r2SCAN predicts that Rb4CaBr6 [R-3c] has an E_f of -2.10 eV atom⁻¹.
a Pourbaix diagram (r2SCAN, with tabulated energies of ions and oxides) gives TiTa2C3 [Immm, #71] (pH: 1) a ΔG_pbx (pH 1, 0.3 V) of 2.15 eV atom⁻¹, a fraction of non-O, non-H atoms dissolved or released as gas at pH 1 and 0.3 V of 67 % and a volume ratio of oxygen-containing solid products to the parent phase at pH 1 and 0.3 V of 1.3.
PBE0 gives Ca7Mg4CdO12 [P3m1] a ρ of 3.88 g cm⁻³ and a decomposition energy (negative if stable) of 79 meV/atom.
r2SCAN+rVV10 predicts that Hg8Cd7WTe8S8 [P1, #1] has an E_f of -0.29 eV atom⁻¹.
r2SCAN predicts that BaPdZn(10-13) [P6_3/mmc, #194] has a surface energy of 0.67 J m-2.
r2SCAN gives H_{i} in YTa3N6 [P2_1/m, #11] (remark: in a cell of 40 atoms, may include the filling of a band) a binding energy of a single interstitial H atom of -0.01 eV.
r2SCAN gives TiNbC2 [R-3m, #166] a net spin moment of 0.00 μB/atom.
r2SCAN predicts that a neutral Cu vacancy in Cu2MgSiS4 [Pmn21] has a total magnetic moment change ΔM upon vacancy formation of 0.00 μ_B.
the study of a defect in DD-RSH-CAM (with r2SCAN's lattice and size correction) predicts that O_{i} in dysprosium oxide [P-3m1, #164] (remark: 4f levels left out) has an E_C − E_D (DD-RSH-CAM) of 5.95 eV, a defect acceptor ionization energy E_A − E_V from DD-RSH-CAM of 3.57 eV and a DD-RSH-CAM depth of the defect's deepest level from the nearer band edge of 3.35 eV.
r2SCAN predicts that La2Ni3Ge [P-6m2, #187] (remark: the magnetic order is undecided) has a max. atomic moment of 0.35 μ_B, a spontaneous magnetization of 0.05 T, a Fermi-level spin polarization magnitude of 6 % and a ferromagnetic stabilization energy relative to the lowest competing magnetic order of 0.0 meV per magnetic atom.
r2SCAN+rVV10 predicts that scheelite-type ScVO4 [I41/a] has a surface energy γ of the (001) face with its energetically favored termination of 0.921 J m-2.
HSE06 with spin-orbit coupling where it matters, at 300 K gives zinc-blende boron antimonide a valence-band DOS effective mass m_d* from HSE06 of 0.51 m0.